Task: estimate the EAM (force field) result for ruthenium (space group Fm-3m).
Answer: V/N 14 A^3/atom
When Ru (P63/mmc) is measured, the volume is 13.57 Å³/atom (diffraction).

Q: What does MACE-MPA-0 (machine-learned potential) give for MgZnGa4O8 (space group F-43m)?
A: The formation energy is -2.1 eV/atom.